formula & symmetry & method & computed energy gap [eV] & experiment \\
\hline
tetragonal CoPtSbO$_{6}$ & P4$_{2}$nm, tetragonal & HSE06 & 2.22 & - \\
CsPbCoCl5 & C2/c & r2SCAN+U+rVV10 & 3.14 & - \\
monoclinic Ca$_{2}$V$_{3}$O$_{8}$ & C2/m, monoclinic & HSE06 & 2.45 & - \\
triclinic K$_{2}$GeSe$_{3}$ & P$\bar{1}$, triclinic & HSE06 & 2.67 & - \\
monoclinic NbON & C2/m, monoclinic & HSE06 & 2.84 & NbON (P21/c): band gap 2.1 eV (film) \\
orthorhombic CaNH & Pnma, orthorhombic & HSE06 & 2.67 & - \\
tetragonal K$_{2}$NbBr$_{6}$ & I4/mmm, tetragonal & HSE06 & 1.24 & - \\
BaAsSe2F & P-1 & HSE06 & 2.18 & - \\
monoclinic C$_{6}$H$_{10}$O$_{6}$ & C2, monoclinic & HSE06 & 6.07 & - \\
monoclinic Tl$_{2}$CuHgI$_{6}$ & C2/m, monoclinic & HSE06 & 1.10 & - \\
orthorhombic RhAl$_{5}$ & Pmma, orthorhombic & r2SCAN & 0.00 & - \\
cubic Sr$_{2}$YPdO$_{6}$ & Fm$\bar{3}$m, cubic & HSE06 & 0.00 & - \\
Rb2CeCu2Se4 & C2/m & r2SCAN+rVV10 & 0.25 & - \\
monoclinic Sr$_{3}$Cu$_{3}$(PO$_{4}$)$_{4}$ & C2/c, monoclinic & HSE06 & 3.57 & - \\
Nb10Si3B3 & Fmm2 & r2SCAN & 0.00 & - \\
TiSb2 & C2/m & r2SCAN & 0.00 & - \\